- RuTeTi (F-43m), As substitutional on Te (As_{Te}), 1 in 8: DFT (PBEsol) ΔE_sub 0.4 eV
- CaBeTiPb2 (P4/nmm), (100) surface, 4.5 Å film: r2SCAN meta-GGA theoretical energy band gap 0.0 eV
- bismuth pentafluoride (I4/m), substitutional iridium on the bismuth site, on 1 of 4 sublattice sites: DFT (PBEsol) (remark: doubtful: the moment doesn't fit the electron count, so bands are partly filled on this k-mesh) total spin moment per cell 2.659 μ_B, largest on-site spin moment 1.373 μ_B
- ordered HgS0.5Se0.5 (11-20) (P3m1), 8.7 Å film: DFT-LDA ionisation energy 5.8 eV
- Ge2NiPd (010) (Pmn2_1), 5.6 Å film: DFT (PBE) E_vac − E_F 4.2 eV
- Ta (Im-3m), substitutional Mo dopant (Mo_{Ta}), 1 in 32: DFT (PBEsol) density of states N(E) averaged over approximately E_F ± 0.4 eV 1.224 states/eV per atom
- AsGa3In3P5 (Cm): HSE06 hybrid DFT theoretical energy band gap 1.3 eV
- ordered W0.25Mo0.75S2 (P-6m2), Re substitutional on Mo (Re_{Mo}) (site 2 of 2), 16.7% Re: PBE+D3(BJ) a 3.150 Å, unit cell dimension c 24.07 Å, average bond length at the dopant site (6 nearest neighbors) 2.393 Å, change in cell volume per atom -0.343 %
- BiAuO3 (Ama2): SevenNet-l3i5 (machine-learned potential) E_f -0.7 eV per atom
- HfSi6Ta2, film with its surfaces parallel to the (001) planes, about 13 Å thick ({0001} on the underlying hexagonal axes): DFT (PBEsol) a 4.826 Å, b 8.308 Å, ⟨d_NN⟩ 2.578 Å, thickness d from the bottommost to the topmost atom 11.21 Å
- ordered In0.6Al0.4P0.4As0.6 (Cm), neutral Al antisite on the P site (Al_{P}) (site 2 of 2), 30-atom cell, from the pure elements: PET-OMat-S (machine-learned potential) formation enthalpy 2.8 eV
- NaTh3 (111) (Pm-3m), 8.6 Å film: DFT (PBEsol) density of states N(E) averaged over approximately E_F ± 0.2 eV 1.873 states/eV per atom
- Ag2Br3Li (010) (Cmmm), 8.4 Å film: HSE06 hybrid DFT theoretical energy band gap 2.3 eV
- As3Cd4Rb (R-3m), Se substitutional on As (Se_{As}) (8-fold site), 1 in 12: MACE-MPA-0 (machine-learned potential) ΔE_sub -0.6 eV
- ordered Sr0.625Ca0.375 (I4/mmm): DFT (PBE) bulk elastic modulus 13 GPa
- HfTiO4 (C2/m), (100) surface, 18.3 Å film: PBE+U (remark: doubtful: it includes the strain energy of another functional's geometry) surface energy γ 1.6 J/m^2
- B31 NiSi (001), 8.4 Å film: DFT (PBE) surface energy γ 1.8 J/m^2
- CNNbTi (R3m), Mo substitutional on Ti (Mo_{Ti}), 1 in 7: DFT (PBE) a 3.097 Å, unit cell dimension c 15.22 Å, average bond length at the dopant site (6 nearest neighbors) 2.197 Å, change in cell volume per atom 0.403 %
- WMoS2Se2 (P-6m2), Te substituting for Se, 1 in 8: HSE06@PBE theoretical max. energy gap near E_F 0.874 eV, theoretical HOMO-LUMO energy gap ΔE_HL 0.874 eV; vs measured: WMoS2Se2 (alloy, P63/mmc): optical gap 1.74 eV (nanostructure, UV-Vis absorbance)
- ordered Ge0.625Si0.375 (P1), neutral Ge antisite on the Si site (Ge_{Si}) (site 2 of 3), 32-atom cell, Si-rich: PET-MAD-S 1.6 (machine-learned potential) formation enthalpy 0.0 eV
- WSeS (C2/m), As substituting for S (site 1 of 2), 1 in 8: r2SCAN+rVV10 (remark: doubtful: it includes the strain energy of another functional's geometry) ΔE_sub 2.2 eV
- AuCu5Sn2 (Amm2), neutral Sn antisite on the Cu site (Sn_{Cu}) (site 3 of 3), 32-atom cell: r2SCAN meta-GGA mean outward relaxation of the nearest neighbours around the defect 0.100 Å, max. displacement of host atoms 0.464 Å
- CHfNNb (P4/mmm): PET-OMAD-S (machine-learned potential) volume 11 Å³/atom
- M'-O4TaY (010) (P2/c), 16.3 Å film: DFT (PBE) conduction band minimum below the vacuum level 3.4 eV